Calculated properties

formula, space group, system, method, remark, result, experimental value
Zn₄PdPt₂, "I4/mmm, tetragonal", -, optB86b-vdW, -, V/N 15.7 Å^3/atom, -
Ga2TaSbO8, Cmmm, -, LC-ωPBE, -, calculated VBM–CBM gap 9.15 eV, -
TiSi₂C₃, "P3m1, trigonal", at 5 GPa, TM, -, V/N 10.9 Å^3/atom, -
Al₅As₃Bi₂, "R3m, rhombohedral", constrained to the Al₅As₃Sb₂ lattice, HSE06 hybrid DFT, -, calculated VBM–CBM gap 0.70 eV, -
Ga₅CuY, "P4/mmm, tetragonal", -, GGA-PBEsol, without LO-TO splitting, top zone-centre optical mode 227 cm⁻¹, -
RhCaTlI₆, "P312, trigonal", -, revPBE0, -, B_0 10 GPa, -
1T-GeI₂, -, "+1.5% biaxial strain in (0001), no Poisson relaxation", DFT-LDA, -, calculated min. direct gap 1.772 eV, unstrained GeI2 (P-3m1): band gap 2.59 eV (optical measurement)
In₃BN₂P₂, "P4̄m2, tetragonal", -, r2SCAN meta-GGA, -, length of lattice vector a 3.553 angstrom; lattice constant c 10.63 angstrom; crystallographic density D_x 5.510 g/cm3; mean nearest-neighbour distance 2.133 angstrom; minimum first-shell coordination distance d_min of B 2.069 angstrom; longest B bond length in the first coordination shell 2.069 angstrom, -
Al₂CuIr, "P6̄m2, hexagonal", constrained to the NiCuAl₂ lattice, MACE-MPA-0 (machine-learned potential), -, lowest Γ-point phonon frequency excluding acoustic modes (imaginary reported as negative) 99.68 cm⁻¹, -
Sr₄GeSeI₂, "P2/m, monoclinic", -, r2SCAN+rVV10, -, m_e* 0.34 m_0, -
AlLiRb₂F₆, "P3̄m1, trigonal", "biaxial ε_∥ = -1%, (112̄0) plane", GGA-PBEsol, -, elastic strain energy 0.616 meV per atom; mean in-plane stress σ_∥ (positive = tensile) -0.685 GPa, -
Ag₅Ti, "P4/mmm, tetragonal", -, PET-OMat-S (machine-learned potential), -, B_0 92 GPa, -